Compound	Symmetry	System	Method	Remark	Result	experiment
AlCo2Mo	Fm-3m	-	PBEsol+SOC	-	electronic density of states near the Fermi level (within about 0.2 eV) 1.205 states/eV per atom; maximum atom-resolved spin moment 1.044 μB; maximum absolute local orbital moment 0.039 μB	-
β-Nb2C	P-31m	-	r2SCAN meta-GGA	-	a-axis lattice constant 5.430 Å; c-axis length 4.945 Å; density ρ 7.803 g cm⁻³; average nearest-neighbor distance ⟨d_NN⟩ 2.188 Å; shortest Nb nearest-neighbour distance 2.185 Å; longest Nb–neighbour distance in the first coordination sphere 2.209 Å	a = 5.417, c = 4.972 Å (hexagonal); Nb2C (phase not stated): density = 7.8 g/cm³
Co2NiPd3	P3m1	on the lattice of Co2NiCu3	TPSS	-	net spin moment 0.85 μ_B/atom	-
C2N5Ti6Zr	Cm	-3% uniaxial strain along [010], other dimensions held	DFT-LDA	-	electronic density of states near the Fermi level (within about 0.4 eV) 0.329 states/eV per atom	-
NaCdBr3	R-3	-	MACE-MPA-0 (machine-learned potential)	-	single-crystal elastic constant C44 6.74 GPa; VRH Poisson's ratio 0.337; polycrystalline longitudinal elastic wave velocity v_l 2.715 km s⁻¹; S-wave velocity of the polycrystalline material 1.347 km s⁻¹; θ_D from elastic constants 144.0 K	-
Pd2CuSn	P4/mmm	-	optB88-vdW	-	electronic density of states near the Fermi level (within about 0.2 eV) 0.434 states/eV per atom; ⟨v_F⟩ 6.322 10⁵ m/s; Voigt–Reuss–Hill shear modulus 41.36 GPa; isotropic Young's modulus in the Voigt–Reuss–Hill (VRH) scheme 113.0 GPa; single-crystal elastic constant C11 178.4 GPa; single-crystal elastic constant C12 114.9 GPa	-
C28H20N2O2S2	P2_1/c	-	SCC-DFTB+LJ (tight binding)	-	computed minimum vertical band gap 1.398 eV	-
LaGa2Sb	P4/mmm	-	HSE06 hybrid DFT	doubtful	⟨v_F⟩ 7.739 10⁵ m/s	-
Cd7HgSeTe7	R3m	-	Stillinger-Weber (force field)	-	Voigt–Reuss–Hill shear modulus 20.09 GPa; isotropic Young's modulus in the Voigt–Reuss–Hill (VRH) scheme 52.29 GPa; single-crystal elastic constant C11 72.84 GPa; single-crystal elastic constant C12 30.59 GPa; single-crystal elastic constant C13 27.96 GPa; single-crystal elastic constant C33 75.62 GPa	-
OSi2Ti3	C2/m	-	HSE12s	-	cell volume per atom 13.6 A^3/atom	-
MnSb2Sr	P4/nmm	+1.5% biaxial strain in the (001) plane	DFT-LDA	-	maximum atom-resolved spin moment 3.577 μB	unstrained MnSb2Sr (orthorhombic Pnma): ordered moment = 3.8 μB (for Mn, neutron diffraction)
Co5Cu3	Pmm2	-	PET-OMat-S (machine-learned potential)	-	cell volume per atom 11.2 A^3/atom	-
C4Ta2VW	R-3m	-	r2SCAN meta-GGA	-	cell volume per atom 10.5 A^3/atom	-
LaO6RuSr2	P-1	-	HSE06 hybrid DFT	-	formation energy from the elements -2.49 eV/atom	-
Co5In2Ni	R3m	-	r2SCAN meta-GGA	-	spin polarization near the Fermi level -60.02 %; maximum atom-resolved spin moment 2.133 μB	-
NiAu2	C2/m	-	HSE06 hybrid DFT	-	net spin moment 0.31 μ_B/atom	-
PbPu3	P4mm	-	DFT (PBEsol)	-	a-axis lattice constant 4.590 Å; c-axis length 4.647 Å; density ρ 15.93 g cm⁻³; average nearest-neighbor distance ⟨d_NN⟩ 3.225 Å	-
Co6SbSi	P4/mmm	-0.75% uniaxial strain along [001]	DFT (PBEsol)	-	average lateral strain 0.283 %	-
CoRu2Sn	F-43m	-	MS1	-	net spin moment 0.98 μ_B/atom	-
Ag3BaGa4PdSr	I2_12_12_1	+1.5% uniaxial strain along [001]	r2SCAN meta-GGA	-	electronic density of states near the Fermi level (within about 0.4 eV) 0.509 states/eV per atom; energy difference ΔE with respect to the unstrained lattice 0.208 meV atom⁻¹; σ_uniaxial (tensile > 0) 0.320 GPa	-
CaCuTe2	P4/mmm	-	MACE-MPA-0 (machine-learned potential)	-	Voigt–Reuss–Hill shear modulus 12.50 GPa; isotropic Young's modulus in the Voigt–Reuss–Hill (VRH) scheme 34.10 GPa; single-crystal elastic constant C11 65.86 GPa; single-crystal elastic constant C12 42.10 GPa; single-crystal elastic constant C13 21.45 GPa; single-crystal elastic constant C33 74.76 GPa	-
Hg3S5Zn2	R3m	on the lattice of Hg3Zn2Se5	r2SCAN meta-GGA	-	average nearest-neighbor distance ⟨d_NN⟩ 2.541 Å; average of the 4 shortest interatomic distances from the S site 2.594 Å	-
Ba2GeSnZn2	P-6m2	-	SevenNet-l3i5 (machine-learned potential)	-	Voigt–Reuss–Hill shear modulus 16.06 GPa; isotropic Young's modulus in the Voigt–Reuss–Hill (VRH) scheme 41.91 GPa; single-crystal elastic constant C11 68.92 GPa; single-crystal elastic constant C12 30.19 GPa; single-crystal elastic constant C13 24.58 GPa; single-crystal elastic constant C33 39.99 GPa	-
Cu3SiTe4	I-42m	-	PET-OMat-S (machine-learned potential)	without LO-TO splitting	ω_max(Γ) 317 cm-1	-